Cu5 Ni1 Sn2 (Amm2), biaxial ε$_{∥}$ = -3%, (010) plane
functional: r²SCAN
density of states within about 0.2 eV of the Fermi level: 0.369 states/eV per atom
mean in-plane stress, positive in tension: -4.556 GPa

Nb1 Se4 W1 (P$\bar{6}$m2)
functional: PBE+D3(BJ)
density of states within about 0.2 eV of the Fermi level: 0.462 states/eV per atom

Bi1 Ga1 (F$\bar{4}$3m), at the lattice parameters of GaSb
functional: GGA-PBEsol
remark: doubtful
density of states within about 0.2 eV of the Fermi level: 0.069 states/eV per atom

Re2SSe3 (P3m1), on the lattice of W2SSe3
functional: GGA-PBE
density of states within about 0.2 eV of the Fermi level: 0.818 states/eV per atom

Mn1 Na2 Sn1 Te4 (Cm), +5.4% shear deformation between [010] and [100]
functional: GGA-PBE
density of states within about 0.2 eV of the Fermi level: 0.441 states/eV per atom
spin polarisation near the Fermi level: 33.71 %
largest spin moment on one atom: 3.614 μB
energy relative to the unstrained cell: 2.309 meV/atom
shear stress: 0.439 GPa

ordered Ta$_{0.5}$Nb$_{0.5}$C (P4/mmm)
functional: revTPSS
density of states within about 0.2 eV of the Fermi level: 0.328 states/eV per atom
mean Fermi velocity: 8.670 10⁵ m/s

Nb1 Pt1 Ru5 Ta1 (Pmm2), (001) in-plane biaxial strain of -3%, no out-of-plane cell relaxation
functional: GGA-PBE
density of states within about 0.2 eV of the Fermi level: 0.927 states/eV per atom
energy relative to the unstrained cell: 57.84 meV/atom
mean in-plane stress, positive in tension: -21.81 GPa

Ge1 Ni1 Pt1 Si1 (P2$_{1}$/m)
functional: GGA-PBEsol
density of states within about 0.2 eV of the Fermi level: 0.365 states/eV per atom

Se4 Sn1 Zr1, two-dimensional structure, uniaxially strained in-plane by +2.4%, normal to a shortest lattice vector
functional: GGA-PBE
density of states within about 0.2 eV of the Fermi level: 0.199 states/eV per atom
energy relative to the unstrained cell: 2.711 meV/atom
uniaxial stress, positive in tension: 0.914 N/m

Mo1 S2 Te2 W1, two-dimensional structure, biaxially strained in plane by +4.8%
functional: r²SCAN
density of states within about 0.2 eV of the Fermi level: 0.293 states/eV per atom

B1 In1 P2 (R3m), biaxial ε$_{∥}$ = -2%, (0001) plane
functional: GGA-PBE
density of states within about 0.2 eV of the Fermi level: 0.127 states/eV per atom

Zr$_{2}$AlN MAX phase
functional: GGA-PBE
density of states within about 0.2 eV of the Fermi level: 0.380 states/eV per atom

ZnAg3 (Pm-3m)
functional: GGA-PBE
density of states within about 0.2 eV of the Fermi level: 0.278 states/eV per atom
mean Fermi velocity: 11.72 10⁵ m/s
shear modulus (Hill average): 27.22 GPa
Young's modulus (Hill average): 74.20 GPa
elastic constant C11: 109.4 GPa
elastic constant C12: 80.82 GPa

Cu1 In1 Ni1 Sn1 (F$\bar{4}$3m)
functional: r2SCAN+rVV10
density of states within about 0.2 eV of the Fermi level: 0.483 states/eV per atom
mean Fermi velocity: 7.326 10⁵ m/s

Ag1 Re1 (Cmmm)
functional: RPBE
density of states within about 0.2 eV of the Fermi level: 0.787 states/eV per atom
mean Fermi velocity: 5.657 10⁵ m/s

Mo1 Pt1 Se1 Te3, two-dimensional structure
functional: r²SCAN
density of states within about 0.2 eV of the Fermi level: 0.635 states/eV per atom

siderite (FeCO$_{3}$), biaxial ε$_{∥}$ = -0.8%, (0001) plane
functional: GGA-PBE
density of states within about 0.2 eV of the Fermi level: 0.901 states/eV per atom
spin polarisation near the Fermi level: -100 %
largest spin moment on one atom: 3.638 μB
energy relative to the unstrained cell: 0.853 meV/atom
mean in-plane stress, positive in tension: -1.776 GPa
experiment: unstrained FeCO3 (calcite type, R-3c): ordered moment = 5 μB (for Fe, neutron diffraction)

Pd1 Pt1 Te2 (C2/m)
functional: r2SCAN+rVV10
density of states within about 0.2 eV of the Fermi level: 0.496 states/eV per atom

V3Mn3Sn2 (Amm2)
functional: r²SCAN
remark: doubtful
density of states within about 0.2 eV of the Fermi level: 0.823 states/eV per atom
spin polarisation near the Fermi level: 23.17 %
largest spin moment on one atom: 2.511 μB

As1 Ca1 P1 Ru2 (I4mm)
functional: GGA-PBEsol
density of states within about 0.2 eV of the Fermi level: 0.294 states/eV per atom

L12 Pd$_{3}$Fe
functional: GGA-PBEsol
density of states within about 0.2 eV of the Fermi level: 0.945 states/eV per atom
mean Fermi velocity: 2.936 10⁵ m/s
spin polarisation near the Fermi level: -47.71 %
shear modulus (Hill average): 78.07 GPa
Young's modulus (Hill average): 207.2 GPa
elastic constant C11: 263.4 GPa
experiment: C11 = 206 GPa (L12 ordered (Cu3Au type), 80 K)

hcp Rb (P63/mmc)
functional: GGA-PBEsol
density of states within about 0.2 eV of the Fermi level: 0.895 states/eV per atom
shear modulus (Hill average): 1.09 GPa
Young's modulus (Hill average): 2.92 GPa
elastic constant C11: 4.74 GPa
elastic constant C12: 2.84 GPa
elastic constant C13: 1.50 GPa
experiment: Rb (bcc, Im-3m): shear modulus = 0.91 GPa (298 K), Young's modulus = 2.35 GPa (300 K, annealed)

CoNiGeSi (P21)
functional: GGA-PBE
density of states within about 0.2 eV of the Fermi level: 0.473 states/eV per atom

C1 Si3 (P$\bar{4}$m2), biaxial ε$_{∥}$ = +3.6%, (001) plane
functional: r²SCAN
density of states within about 0.2 eV of the Fermi level: 0.050 states/eV per atom
energy relative to the unstrained cell: 28.11 meV/atom
mean in-plane stress, positive in tension: 8.237 GPa

FeB-type ZrSi
functional: optB86b-vdW
density of states within about 0.2 eV of the Fermi level: 0.245 states/eV per atom

Nb1 Se5 Ta1 (Pm), at the lattice parameters of TaNbS$_{5}$
functional: LDA
density of states within about 0.2 eV of the Fermi level: 0.488 states/eV per atom

Ni1 P2 (Pnnm)
functional: AM05
density of states within about 0.2 eV of the Fermi level: 0.259 states/eV per atom

ScTaB2 (Pmn21), +1.5% uniaxial strain along [010], other dimensions held
functional: AM05
density of states within about 0.2 eV of the Fermi level: 0.512 states/eV per atom

Cr1 N2 Nb1 (Pmm2), +1.2% [001] uniaxial strain
functional: GGA-PBE
density of states within about 0.2 eV of the Fermi level: 0.488 states/eV per atom
mean Fermi velocity: 2.530 10⁵ m/s
energy relative to the unstrained cell: 2.425 meV/atom
uniaxial stress, positive in tension: 6.430 GPa

C2 N3 Nb4 V1 (P$\bar{6}$m2), -2.25% [11$\bar{2}$0] uniaxial strain
functional: GGA-PBEsol
density of states within about 0.2 eV of the Fermi level: 0.479 states/eV per atom
energy relative to the unstrained cell: 7.954 meV/atom
uniaxial stress, positive in tension: -10.71 GPa

Bi1 S2 Tl1 (P6$_{3}$/mmc), at the lattice parameters of TlInS$_{2}$
functional: r²SCAN
density of states within about 0.2 eV of the Fermi level: 0.018 states/eV per atom

hexagonal close-packed Ru, biaxial ε$_{∥}$ = +0.5%, (0001) plane
functional: LDA
density of states within about 0.2 eV of the Fermi level: 0.767 states/eV per atom
mean Fermi velocity: 6.988 10⁵ m/s